Computed values

TiMn4Al intermetallic in No. 216 by DFT-r2SCAN → mean atomic volume 12.1 Å³/atom
Ta3PdNi2 intermetallic in No. 123 by SOGGA11 → mean atomic volume 15.4 Å³/atom
MoS2Se4Sn2 in No. 156, under an applied pressure of 3 GPa by DFT (LDA) → mean atomic volume 20.4 Å³/atom
B1 NY, under biaxial strain of -0.5% in the (111) plane by revTPSS → mean atomic volume 14.6 Å³/atom [measured: unstrained NY (Fm-3m): volume 14.50 Å³/atom (diffraction)]
CdHgSeTe in No. 25 by DFT-r2SCAN → mean atomic volume 32.3 Å³/atom
PtNiAl2 intermetallic in No. 123 by SevenNet-0 (machine-learned potential) (remark: doubtful: it relaxed to a cell whose proportions differ from the given one's by over 8%) → mean atomic volume 13.3 Å³/atom
HfZr2S5Te in P1, P1 order with 44% unlike pairs by HSE06+D3 → mean atomic volume 24.9 Å³/atom
MoPt2 intermetallic in No. 71, under an applied pressure of 12 GPa by DFT-HSE06 → mean atomic volume 14.4 Å³/atom [measured: MoPt2 (Immm) at ambient pressure: volume 14.77 Å³/atom (diffraction)]
Gd6Pd7Cd in R-3 by PBE+U → mean atomic volume 22.1 Å³/atom
titanium indium nitride (Ti2InN) in No. 160 by DFT-r2SCAN → mean atomic volume 14.4 Å³/atom
lanthanum iridium arsenide (LaIrAs) in No. 109, uniaxial [100] strain of -3% by MACE-MPA-0 (machine-learned potential) → mean atomic volume 22.1 Å³/atom
Au3Cu intermetallic in No. 221, under biaxial strain of +1% in the (111) plane by PET-MAD-S 1.6 (machine-learned potential) → mean atomic volume 16.4 Å³/atom [measured: unstrained Au3Cu (Pm-3m): volume 15.76 Å³/atom (diffraction)]